Within HSE06, K3Cd2Cl7 [I4/mmm, no. 139] is found to have a theoretical E_g of 3.8 eV.
GeHfO4 [P21, no. 4] was studied in r2SCAN (remark: doubtful: it includes the strain energy of another functional's geometry), where its ΔE_f equals -2.6 eV/atom.
ordered Mg0.375Zn0.625O [P3m1, no. 156] (P3m1 ordering, 12% unlike pairs) was studied in MACE-MPA-0+D3(BJ) (machine-learned potential), where its ΔE_f equals -2.1 eV/atom.
Within SevenNet-0 (machine-learned potential), B-tantala (biaxial ε_∥ = +1.2%, (001) plane) is found to have a strain energy of 2.494 meV/atom and a mean in-plane stress (negative in compression) of 2.666 GPa.
Cd3ZnSe2Te2 [P3m1, no. 156] (uniaxial [0001] strain of -4.5%) was studied in PBEsol, where its lowest Γ-point phonon frequency excluding acoustic modes (imaginary reported as negative) equals 18.16 cm^-1.
Within PET-OMat-S (machine-learned potential), In6AlP4As3 [R3m] is found to have a ΔE_f of -0.3 eV/atom.
Within PBEsol, Au4CuIn2Sn [Pmm2, no. 25] (at p = 16 GPa) is found to have a mean density of states in a window of roughly ±0.2 eV centred on E_F of 0.295 states/eV per atom.
CoNiAl2 [P4/mmm] (at 8 GPa) was studied in MEAM (force field) (remark: doubtful: it relaxed to a cell whose proportions differ from the given one's by over 8%), where its lowest Γ-point phonon frequency excluding acoustic modes (imaginary reported as negative) equals 155.5 cm^-1.
A sheet of BiSbSe3 (+2% biaxial strain in its plane) was studied in PBE, where its strain energy equals 5.908 meV/atom and its average in-plane stress σ_2D (+ tensile, − compressive) equals 1.569 N/m.
When unstrained TiO2 (anatase, I41/amd) is measured, the smallest direct gap is 3.5 eV. anatase titanium dioxide (uniaxial [110] strain of -2%) was studied in GW (G0W0@PBEsol), where its theoretical minimum direct band gap equals 4.085 eV.
Pd4FePt3 [I4/mmm, no. 139] (with the lattice vectors of Ni4FePt3) was studied in PBEsol, where its largest single-site spin moment (m_max) equals 3.132 μB.
Mg2GeZnO4 [P4/mmm, no. 123] was studied in MACE-MPA-0 (machine-learned potential), where its compression modulus equals 136 GPa.
Within SevenNet-l3i5 (machine-learned potential), Pb3HfZr2O9 [P4/mmm, no. 123] is found to have a ΔE_f of -2.4 eV/atom.
TiMoAl2 [Pmmm] was studied in TPSS, where its mean density of states in a window of roughly ±0.2 eV centred on E_F equals 0.547 states/eV per atom and its mean Fermi speed equals 4.056 10⁵ m/s.
Within r2SCAN, GeSiN2O [Cc] is found to have a conduction-band effective mass of 0.43 mₑ.
When SrTiO3 (Pm-3m) is measured, the smallest direct gap is 3.77 eV (cubic perovskite, single crystal, 300 K, spectroscopic ellipsometry). Within GW (G0W0@PBE), tausonite (STO) is found to have a theoretical minimum direct band gap of 3.576 eV.
As measured, unstrained SnO2 (P42/mnm) has a volume of 11.91 Å³/atom (diffraction). Within rigid-ion Morse (force field), rutile tin dioxide [P42/mnm, no. 136] (uniaxial [100] strain of +1%) is found to have a volume of 12 Å3/atom.
Hf2MoN3 [Immm, no. 71] (at p = 12 GPa) was studied in revPBE, where its volume equals 11 Å3/atom.
In2GaAlO6 [Cm] was studied in PBE (remark: doubtful), where its hole effective mass (harmonic mean over directions) equals 0.683 mₑ.
Within bond-order (force field), Cd2SeTe [P3m1] (+0.8% biaxial strain in the (0001) plane) is found to have a strain energy of 1.091 meV/atom and a mean in-plane stress (negative in compression) of 0.686 GPa.
Within rVV10, ZrSi2C3 [P3m1] is found to have a ΔE_f of 0.4 eV/atom.
Within PBE, a free-standing 2D crystal of InSbSeTe2 (remark: doubtful) is found to have a hole effective mass (harmonic mean over directions) of 0.393 mₑ.
Within PBEsol, Ga5BN3P3 [Cm, no. 8] is found to have a unit-cell edge length a of 12.61 Å, a lattice constant b of 3.417 Å, a c lattice constant of 8.270 Å, a calculated density of 4.805 g/cm^3, a mean NN distance of 1.965 Å and an angle between the a and c axes of the conventional cell of 106.4 °.
CeNiSi2 [Cmcm, no. 63] (biaxial ε_∥ = -1%, (001) plane) was studied in PBE, where its longest center-to-vertex distance in the Si coordination polyhedron equals 2.408 Å and its out-of-plane strain normal to (001) equals 0.678 %.